In3GaSe4 (P3m1), selenium-site phosphorus (site 1 of 4), 1 in every 16 substituted
functional: PBE+D3(BJ)
unit-cell parameter a: 3.979 Å
unit cell dimension c: 16.35 Å
mean dopant–neighbour distance over the 3 closest atoms: 2.505 Å
relative change in volume per atom: -1.239 %

2H-WSSe
functional: PBE+D3(BJ)
unit-cell parameter a: 3.214 Å
unit cell dimension c: 12.42 Å
ρ_calc: 8.814 g/cm3
nearest-neighbor distance averaged over all atoms: 2.451 Å
average interlayer spacing: 6.211 Å

TaW3Se8 (Pmm2), selenium-site bismuth (site 2 of 4), 6.25% Bi doping
functional: PBE+D3(BJ)
unit-cell parameter a: 3.274 Å
b: 13.18 Å
unit cell dimension c: 5.712 Å
mean dopant–neighbour distance over the 3 closest atoms: 2.969 Å
relative change in volume per atom: 2.185 %

Y2Sc5InN8 (Cmmm)
functional: r2SCAN meta-GGA
unit-cell parameter a: 6.579 Å
b: 9.224 Å
unit cell dimension c: 6.581 Å

MnP-type chromium arsenide
functional: DFT (PBE)
unit-cell parameter a: 5.664 Å
b: 3.577 Å
unit cell dimension c: 6.273 Å
ρ_calc: 6.634 g/cm3
nearest-neighbor distance averaged over all atoms: 2.473 Å
shortest interatomic distance: 2.473 Å
experimental value: a = 5.741, b = 3.486, c = 6.222 Å (diffraction, on the paper's own axes), density 6.81 g/cm³ (B31 (MnP type))

CoCu2Al3 (P4/mmm)
functional: DFT (PBEsol)
unit-cell parameter a: 2.903 Å
unit cell dimension c: 8.735 Å

In2AlN3, thin film exposing the (100) face, with a thickness of about 10 Å, orientation given in the ordered crystal's own axes
functional: DFT (PBE)
unit-cell parameter a: 5.500 Å
b: 5.924 Å
nearest-neighbor distance averaged over all atoms: 1.980 Å
geometric thickness (center to center of the outermost atoms): 8.352 Å

gallium phosphide (GaP) (P3m1)
functional: DFT (PBEsol)
unit-cell parameter a: 3.832 Å
unit cell dimension c: 6.310 Å

Zr2CN (R-3m), zirconium-site titanium, 1 in every 14 substituted
functional: r2SCAN meta-GGA
unit-cell parameter a: 3.272 Å
unit cell dimension c: 16.07 Å
mean dopant–neighbour distance over the 6 closest atoms: 2.271 Å
relative change in volume per atom: -1.370 %

MgAl2S4 (Pnma), Ge substituting for Al (4-fold site), 1 in 8
functional: DFT (PBEsol)
unit-cell parameter a: 12.47 Å
b: 7.184 Å
unit cell dimension c: 5.961 Å
mean dopant–neighbour distance over the 4 closest atoms: 2.363 Å
relative change in volume per atom: 0.655 %

rock-salt lead selenide, selenium-site antimony, 1 in every 16 substituted
functional: DFT (PBE)
unit-cell parameter a: 6.228 Å
mean dopant–neighbour distance over the 6 closest atoms: 3.154 Å
relative change in volume per atom: 0.496 %

SnGeSe2 (Pmc21)
functional: rev-vdW-DF2
unit-cell parameter a: 4.021 Å
b: 4.476 Å
unit cell dimension c: 11.32 Å
ρ_calc: 5.694 g/cm3
nearest-neighbor distance averaged over all atoms: 2.632 Å
average interlayer spacing: 5.660 Å

Mo4SeS3Te4, sheet
functional: DFT (PBEsol)
unit-cell parameter a: 6.659 Å
geometric thickness (center to center of the outermost atoms): 3.531 Å

iron pyrite (FeS2), sulfur-site phosphorus, 6.25% P doping
functional: DFT (PBEsol)
unit-cell parameter a: 5.351 Å
mean dopant–neighbour distance over the 4 closest atoms: 2.225 Å
relative change in volume per atom: 0.578 %

MoAs (I41md), under +0.5% of biaxial strain in the (001) plane
functional: DFT (PBEsol)
unit-cell parameter a: 3.343 Å
unit cell dimension c: 11.44 Å

LaSbTe (P4/nmm)
functional: DFT (PBEsol)
unit-cell parameter a: 4.362 Å
unit cell dimension c: 9.478 Å
experimental value: a = 4.44 Å

Ga3PAsSb (P3m1)
functional: DFT (PBEsol)
unit-cell parameter a: 4.057 Å
unit cell dimension c: 9.966 Å
ρ_calc: 5.106 g/cm3
nearest-neighbor distance averaged over all atoms: 2.434 Å
shortest interatomic distance: 2.363 Å

GaAl4As5 (Cm), arsenic-site silicon (next to 3 Al and 1 Ga), 1 in every 15 substituted
functional: DFT (PBEsol)
unit-cell parameter a: 6.953 Å
b: 20.14 Å
unit cell dimension c: 4.014 Å
mean dopant–neighbour distance over the 4 closest atoms: 2.422 Å
relative change in volume per atom: 0.064 %

GaAl2P3 (P3m1)
functional: DFT (PBEsol)
unit-cell parameter a: 3.862 Å
unit cell dimension c: 9.454 Å
ρ_calc: 2.946 g/cm3
nearest-neighbor distance averaged over all atoms: 2.363 Å
avg. distance from Ga to its 4 NNs: 2.362 Å

CoAgAl2 (P4/mmm)
functional: DFT (PBE)
unit-cell parameter a: 2.881 Å
unit cell dimension c: 6.817 Å
ρ_calc: 6.478 g/cm3
nearest-neighbor distance averaged over all atoms: 2.570 Å
shortest interatomic distance: 2.473 Å

In5AlAs6 (P3m1)
functional: DFT-LDA
unit-cell parameter a: 4.209 Å
unit cell dimension c: 20.64 Å

LiCuGa2S4 (Fmm2)
functional: DFT (PBEsol)
unit-cell parameter a: 7.445 Å
b: 7.447 Å
unit cell dimension c: 11.04 Å
ρ_calc: 3.672 g/cm3
nearest-neighbor distance averaged over all atoms: 2.298 Å
avg. distance from Cu to its 4 NNs: 2.278 Å

GaB4P5 (Cm), boron-site beryllium (site 2 of 4), 1 in every 12 substituted
functional: DFT (PBEsol)
unit-cell parameter a: 11.08 Å
b: 3.277 Å
unit cell dimension c: 8.241 Å
mean dopant–neighbour distance over the 4 closest atoms: 2.074 Å
relative change in volume per atom: 1.148 %

TaSn2Se6 (P-3m1)
functional: PBE+D3(BJ)
unit-cell parameter a: 3.709 Å
unit cell dimension c: 18.20 Å